Calculated properties

According to PBE+U, BaNi2Si2O7 (Cmcm, #63) has a magnetic moment of 0.00 μB per atom. At the PBEsol level, Ba4Ti2PtO10 (Cmce, #64) shows an electron effective mass of 1.55 electron masses. At the r2SCAN level, TaNbN2 (P4/mmm) shows a volume of 10.7 Å³ per atom. At the LDA (VWN) level, IrRhNiAl3 (P4mm, #99) shows a density of states within about 0.2 eV of the Fermi level of 0.423 states/eV per atom. At the SevenNet-l3i5 (machine-learned potential) level, MnRhGe (P-62m, #189) (ε = -3% along [1-100], all other strain components zero) shows an energy relative to the unstrained cell of 9.614 meV/atom and a uniaxial stress, positive in tension of -6.932 GPa. According to PBE, Hf2CN (Fd-3m) (remark: doubtful: it includes the strain energy of another functional's geometry) has an energy relative to the R-3m order of 0.251 meV/atom. At the LDA level, GaB4N5 (R3m, #160) (remark: doubtful: it includes the strain energy of another functional's geometry) shows a formation energy of -1.18 eV per atom. According to r2SCAN, HfSnSe4 (P4/mmm) (at 1 GPa) has a volume of 24.3 Å³ per atom. According to r2SCAN+D3(BJ), ordered InSe0.75S0.25 (P-3m1, #164) (P-3m1 configuration, 17% heteroatomic pairs) has a hole mass (harmonic mean over directions) of 0.257 m_e and an energy relative to the P3m1 order of 0.019 meV/atom. According to SevenNet-l3i5 (machine-learned potential), HfTaSi (Pnma, #62) has a lowest optical phonon at the zone centre (negative if imaginary) of 68.41 cm⁻¹. At the LDA level, Mo3C2 (Pnma, #62) (remark: doubtful: it includes the strain energy of another functional's geometry) shows a formation energy of -0.09 eV per atom. Experiment gives Mo3C2 (phase not stated) a formation enthalpy of -64 kJ/mol. According to PBE, a sheet of CuInTe2 has an electron affinity of 4.03 eV. According to PBEsol, Na3Fe3PdO8 (R-3m, #166) (remark: not the ground state; doubtful: the cells may be in different spin or electronic states, so their differences needn't come from the stated change) has a density of states within about 0.4 eV of the Fermi level of 0.530 states/eV per atom, a spin polarisation near the Fermi level of -6.75 % and a largest spin moment on one atom of 3.846 μB. At the PBE level, In3GaSb4 (Cm) (-1% biaxial strain in the (001) plane) shows a lattice constant a of 15.16 Å, a lattice constant b of 4.582 Å, a lattice constant c of 8.050 Å, a density of 5.428 g/cm³, a mean distance to the nearest neighbour of 2.774 Å and a shortest distance from Sb to its first shell of neighbours of 2.686 Å. According to PBE+D3(BJ), NbMo2ReS8 (P-6m2, #187) ((0001) biaxial strain, ε = -0.75%) has a lattice constant a of 3.177 Å, a lattice constant c of 23.76 Å, a density of 5.815 g/cm³, a mean distance to the nearest neighbour of 2.409 Å, a shortest distance from Mo to its first shell of neighbours of 2.403 Å and a longest distance from Mo to its first shell of neighbours of 2.409 Å. According to PBEsol, WZ gallium monoarsenide (remark: without LO-TO splitting) has a highest zone-center phonon of 264 cm⁻¹. As measured, GaAs (P63mc) has a highest zone-centre phonon of 267 cm⁻¹ (nanostructure, Raman scattering at room temperature). According to BLYP, GaAl2 (P-3m1, #164) ((0001) biaxial strain, ε = -2.4%) (remark: doubtful: the k-mesh, or the interpolation on it, may be too coarse) has a mean in-plane stress, positive in tension of 0.464 GPa. According to r2SCAN, Cr3P (I-42m) has a computed band gap of 0.00 eV. At the PBE level, ordered In0.75Al0.125Ga0.125S (Amm2, #38) ((010) biaxial strain, ε = +2.4%) shows a volume of 27.9 Å³ per atom. According to PBEsol, ScCdInO4 (R3m, #160) ((11-20) biaxial strain, ε = -3%) has a volume of 13.5 Å³ per atom. According to PBE+D3(BJ), HfSSe (P21/m) (-1.6% uniaxial strain along [001]) has a longest distance from Hf to its first shell of neighbours of 2.674 Å and a mean transverse strain of 0.292 %. According to AM05, ordered InP0.2As0.8 (Cm, #8) ((001) biaxial strain, ε = -3%) has a computed band gap of 0.00 eV. At the PET-OMat-S (machine-learned potential) level, Sr2Bi2Se5 (P-3m1, #164) (remark: doubtful: it includes the strain energy of another functional's geometry) shows a formation energy of -1.09 eV per atom. At the PBEsol level, CoNi2Si6 (Immm, #71) (under uniaxial strain of -1.5% in the [100] direction) shows a lattice constant a of 3.722 Å, a lattice constant b of 5.394 Å, a lattice constant c of 11.32 Å, a density of 5.037 g/cm³, a mean distance to the nearest neighbour of 2.298 Å and a shortest distance from Co to its first shell of neighbours of 2.294 Å. According to GFN1-xTB (tight binding), alpha-Ti (P63/mmc) (-2.4% biaxial strain in the (0001) plane, other dimensions held) has an energy relative to the unstrained cell of 22.75 meV/atom and a mean in-plane stress, positive in tension of -9.848 GPa. At the PET-MAD-S 1.6 (machine-learned potential) level, SnPb2S3 (Immm) (+4.5% biaxial strain in the (001) plane, other dimensions held) (remark: without LO-TO splitting) shows a highest zone-center phonon of 189 cm⁻¹. At the r2SCAN level, Na4Zn4AsP3 (P-43m) shows a computed smallest direct gap of 0.886 eV. According to PET-OMAD-S (machine-learned potential), YScAlN3 (C2/m, #12) (at p = 6 GPa) has a volume of 11.1 Å³ per atom. According to Stillinger-Weber (force field), ordered ZnS0.5Se0.5 (Ima2, #46) has a volume of 21.5 Å³ per atom. At the r2SCAN+D3(BJ) level, BiAlSb2Te6 (R3m) shows a formation energy of -0.22 eV per atom. According to rSCAN, Ta4WN5 (P-6m2) has a volume of 10.6 Å³ per atom. At the PBE+D3(BJ) level, TiSnS4 (P-3m1, #164) (at p = 2 GPa) (remark: doubtful: the gap is so narrow that the bands may be crossed or inverted) shows a computed band gap of 0.04 eV.